Simulation summary

- VIr3 in Pm-3m: rVV10 cell volume per atom 14 Å3/atom [measured: volume = 13.83 Å³/atom (diffraction)]
- AlScO3 in No. 148: DFT (LDA) cell volume per atom 10 Å3/atom [measured: AlScO3 (Pnma): volume = 9.30 Å³/atom (293 K, diffraction)]
- Pd2AgSb in Fm-3m: MACE-MPA-0 (machine-learned potential) cell volume per atom 18 Å3/atom
- RuV5Ge2 in No. 115: PET-OMAD-S (machine-learned potential) cell volume per atom 13 Å3/atom
- CdAsP in I212121: DFT (r2SCAN) cell volume per atom 24 Å3/atom
- CsSrCO3F in P-6m2, +0.75% biaxial strain in the (11-20) plane: DFT-PBEsol cell volume per atom 17 Å3/atom
- K2HgTe in Fm-3m: DFT-PBEsol cell volume per atom 34 Å3/atom
- NiSrSO6 in No. 149: hybrid DFT (HSE06) cell volume per atom 11 Å3/atom
- ZnBa3O4 in No. 65: MACE-MPA-0 (machine-learned potential) cell volume per atom 20 Å3/atom
- Hg4SSe2Te in No. 160: PET-OMat-S (machine-learned potential) cell volume per atom 31 Å3/atom
- ZnCu2SiSSe3 in No. 8, +0.8% biaxial strain in the (001) plane: hybrid DFT (HSE06) cell volume per atom 21 Å3/atom
- Zr2TaN3 in Immm: r²SCAN-L cell volume per atom 12 Å3/atom
- MgCa2Se3 in No. 71: DFT (r2SCAN) cell volume per atom 24 Å3/atom
- Ge3Se5O in No. 1: SevenNet-0 (machine-learned potential) cell volume per atom 27 Å3/atom
- NiBaF6 in No. 166, +1% uniaxial strain along [1-100]: optB88-vdW cell volume per atom 14 Å3/atom
- InPdRuMg in No. 216, -0.8% biaxial strain in the (111) plane: DFT-PBEsol cell volume per atom 16 Å3/atom